Calculations on CsTlIn2I4 (P2/m) with WC yield a calculated largest gap near EF of 1.790 eV and a calculated E_LUMO − E_HOMO of 1.790 eV.
Calculations on Lu₂Ge₂O₇ (C2/m) with DFT-HSE06 yield a calculated largest gap near EF of 5.751 eV and a calculated E_LUMO − E_HOMO of 5.751 eV.
Calculations on a neutral tellurium monovacancy (V(Te)) (site 5 of 7) in CdZn₆Te₇ (R3m) (simulation box of 42 atoms) with HISS+SOC yield a calculated largest gap near EF of 1.820 eV and a calculated E_LUMO − E_HOMO of 1.820 eV.
With DFT-PBEsol, we obtain for Ba₃CaFe₂O₉ (P3̄m1) a calculated largest gap near EF of 0.785 eV and a calculated E_LUMO − E_HOMO of 0.785 eV.
Calculations on CsSbF₄ (C2) with DFT-HSE06 yield a calculated largest gap near EF of 5.709 eV and a calculated E_LUMO − E_HOMO of 5.709 eV.
With DFT (LDA), we obtain for selenium on the oxygen site (Se(O)) (site 4 of 4) in BaH₂O₇Cl₂ (C2/c) (substitution level 1/14) a calculated largest gap near EF of 2.471 eV and a calculated E_LUMO − E_HOMO of 2.471 eV.
With DFT-r2SCAN, we obtain for cadmium on the gallium site (Cd(Ga)) (site 1 of 2) in AgAuGa₂Se₄ (I4̄) (substitution level 1/10) a calculated largest gap near EF of 0.394 eV and a calculated E_LUMO − E_HOMO of 0.000 eV.
With HLE17, we obtain for CaMg₆ZnO₈ (P4/mmm) a calculated largest gap near EF of 3.993 eV and a calculated E_LUMO − E_HOMO of 3.993 eV.
With DFT-HSE06, we obtain for SrZnCl₄ (C2/c) a calculated largest gap near EF of 6.119 eV and a calculated E_LUMO − E_HOMO of 6.119 eV.
With DFT-PBEsol, we obtain for Pb₄SeTe₃ (C2/m) a calculated largest gap near EF of 0.437 eV and a calculated E_LUMO − E_HOMO of 0.437 eV.
With HISS, we obtain for selenium on the antimony site (Se(Sb)) in BaMg₂Sb₂ (C2/c) (substitution level 1/16) a calculated largest gap near EF of 1.707 eV, a calculated E_LUMO − E_HOMO of 0.000 eV and a maximum local spin moment of 0.060 μ_B.
Calculations on sulfur on the selenium site (S(Se)) in antifluorite Na₂Se (substitution level 1/8) with evGW0@r2SCAN yield a calculated largest gap near EF of 4.074 eV and a calculated E_LUMO − E_HOMO of 4.074 eV.
With DFT-HSE06, we obtain for neutral interstitial calcium (Caᵢ) in Ca₆Sn₂NF (Fm3̄m) (simulation box of 30 atoms) (remark: doubtful: the moment doesn't fit the electron count, so bands are partly filled on this k-mesh) a calculated largest gap near EF of 0.390 eV, a calculated E_LUMO − E_HOMO of 0.000 eV, a net spin magnetisation per cell of 1 μ_B and a maximum local spin moment of 0.110 μ_B.
Calculations on Cd₄Hg₃Se₂Te₅ (P1) with HISS+SOC yield a calculated largest gap near EF of 0.646 eV and a calculated E_LUMO − E_HOMO of 0.646 eV.
Calculations on Ca₇CuPt₂O₁₂ (C2) with r2SCAN+D3(BJ) yield a calculated largest gap near EF of 1.354 eV and a calculated E_LUMO − E_HOMO of 1.292 eV.
Calculations on a neutral Si-on-Ge antisite in SnGe4SiN8 (F-43m) (28-atom cell) with DSH yield a calculated largest gap near EF of 3.706 eV and a calculated E_LUMO − E_HOMO of 3.706 eV.
With DD-r2SCANH, we obtain for CuAlCl4 (I-4) a calculated largest gap near EF of 6.956 eV and a calculated E_LUMO − E_HOMO of 6.956 eV. When CuAlCl4 (P-42c) is measured, the optical gap is 4.3 eV (powder, diffuse reflectance edge).
With DFT-PBEsol, we obtain for selenium on the oxygen site (Se(O)) (3-fold site) in fergusonite LuNbO₄ (substitution level 1/16) a calculated largest gap near EF of 2.128 eV and a calculated E_LUMO − E_HOMO of 2.128 eV.
Calculations on cadmium on the nickel site (Cd(Ni)) in Ba₃NiO₄ (R3̄c) (substitution level 1/4) with DD-RSH-CAM yield a calculated largest gap near EF of 4.133 eV, a calculated E_LUMO − E_HOMO of 4.133 eV, a net spin magnetisation per cell of 6 μ_B and a maximum local spin moment of 1.774 μ_B.
Calculations on Cd₃Zn₄O₇ (Cm) with DFT-HSE06 yield a calculated largest gap near EF of 1.330 eV and a calculated E_LUMO − E_HOMO of 1.330 eV.
Calculations on In₅Ga₃P₈ (Cm) with DFT-HSE06 yield a calculated largest gap near EF of 1.441 eV and a calculated E_LUMO − E_HOMO of 1.441 eV.
With r2SCAN+D3(BJ), we obtain for I substituting for Te (next to 3 In) in In5Ga3Te2Se6 (P3m1) (1 in 6) a calculated largest gap near EF of 0.559 eV and a calculated E_LUMO − E_HOMO of 0.000 eV.
With ωB97X, we obtain for neutral antisite sulfur on the mercury sublattice (S(Hg)) (next to 4 S) in Hg₃Zn₅S₄Te₄ (Pm) (simulation box of 32 atoms) a calculated largest gap near EF of 5.120 eV and a calculated E_LUMO − E_HOMO of 5.120 eV.
With DFT-HSE06, we obtain for neutral antisite copper on the indium sublattice (Cu(In)) in Cu₂InAlO₄ (Pmma) (simulation box of 32 atoms) (remark: doubtful) a calculated largest gap near EF of 1.558 eV.
With DFT-r2SCAN, we obtain for palladium on the magnesium site (Pd(Mg)) in akimotoite (MgSiO₃) (substitution level 1/8) a calculated largest gap near EF of 3.028 eV and a calculated E_LUMO − E_HOMO of 1.963 eV. In experiments on undoped MgSiO3 (enstatite, Pbca), the band gap is 8.8 eV (300 K, normal-incidence specular reflectance).
Calculations on IrAs₃ (Im3̄) with DFT-HSE06 yield a calculated largest gap near EF of 0.765 eV and a calculated E_LUMO − E_HOMO of 0.765 eV.
With r2SCAN0, we obtain for CaWO₄ (I4₁/a) a calculated largest gap near EF of 6.786 eV and a calculated E_LUMO − E_HOMO of 6.786 eV.
Calculations on ScPb2BiO6 (P21/c) with DFT-r2SCAN yield a calculated largest gap near EF of 1.648 eV and a calculated E_LUMO − E_HOMO of 1.648 eV.
With DFT-HSE06, we obtain for ZnIn₂SSe₃ (P1) a calculated largest gap near EF of 2.045 eV and a calculated E_LUMO − E_HOMO of 2.045 eV.
With DFT-HSE06, we obtain for Cs substituting for K (site 2 of 2) in K4Zr5O12 (P-3m1) (1 in 8) a calculated largest gap near EF of 4.742 eV and a calculated E_LUMO − E_HOMO of 4.742 eV.
Calculations on yttrium on the tin site (Y(Sn)) in kesterite Cu₂ZnSnS₄ (substitution level 1/4) with AM05 (remark: doubtful) yield a calculated largest gap near EF of 0.443 eV.
Calculations on Pb7SnSe3Te5 (P1) with DFT-HSE06 yield a calculated largest gap near EF of 0.613 eV and a calculated E_LUMO − E_HOMO of 0.613 eV.